We ran PET-OMAD-S (machine-learned potential) on Au8Ag (I4/mmm, no. 139) and found that its energy of formation is -0.02 eV per atom.
We ran EAM (force field) on Ti2Fe (I4/mmm) (remark: doubtful: it relaxed to a cell whose proportions differ from the given one's by over 8%) and found that its shear modulus (Hill average) is 40.45 GPa, its Young's modulus (Hill average) is 109.8 GPa, its elastic constant C11 is 140.3 GPa, its elastic constant C12 is 122.4 GPa, its elastic constant C13 is 119.3 GPa and its elastic constant C33 is 153.8 GPa.
When C7H6N4S (P-1, no. 2) is calculated with vdW-DF-C09 (remark: doubtful: it includes the strain energy of another functional's geometry), the energy of formation is 0.11 eV per atom.
When rutile-type tungsten dioxide ((100) biaxial strain, ε = -0.5%) is calculated with r2SCAN, the volume is 11.0 Å³ per atom. When unstrained WO2 (P21/c) is measured, the volume is 11.09 Å³/atom (diffraction).
When Si2CN4 (Aea2) (-0.5% uniaxial strain along [010]) is calculated with r2SCAN+rVV10, the volume is 13.1 Å³ per atom.
When MoCo5 (Cmmm, no. 65) is calculated with PET-OMat-S (machine-learned potential), the volume is 11.3 Å³ per atom.
We ran PET-OMat-S (machine-learned potential) on Cs2VCl5Br (I4mm, no. 107) and found that its lowest optical phonon at the zone centre (negative if imaginary) is 37.16 cm⁻¹.
When SrAuAs (P-6m2, no. 187) is calculated with vdW-DF, the energy of formation is -0.96 eV per atom.
When In4Ga2Se5S (P3m1) (at 4 GPa) is calculated with r2SCAN+D3(BJ), the volume is 24.7 Å³ per atom.
We ran r2SCAN+rVV10 on B4N2PSb (Cm, no. 8) and found that its density of states within about 0.2 eV of the Fermi level is 0.132 states/eV per atom.
When Zr2Cu3AgSn4 (C222) is calculated with PET-OMAD-S (machine-learned potential), the volume is 19.1 Å³ per atom.
When Sc3Pd2Ga4 (P-6, no. 174) is calculated with rev-vdW-DF2, the energy of formation is -0.80 eV per atom.
We ran PBEsol on LuGa2Al2 (I4/mmm, no. 139) and found that its volume is 18.2 Å³ per atom.
When BeCu2GeSe4 (I-42m, no. 121) is calculated with PET-OMAD-S (machine-learned potential), the energy of formation is -0.36 eV per atom.
We ran HSE06 on coesite (SiO2) (C2/c) (+1.6% biaxial strain in the (010) plane) and found that its volume is 11.9 Å³ per atom. In experiments on unstrained SiO2 (C2/c), the volume is 11.39 Å³/atom (diffraction).
When Ti5VAg8 (Cmmm) is calculated with PBEsol (remark: not the ground state), the net moment is 0.14 μB per atom.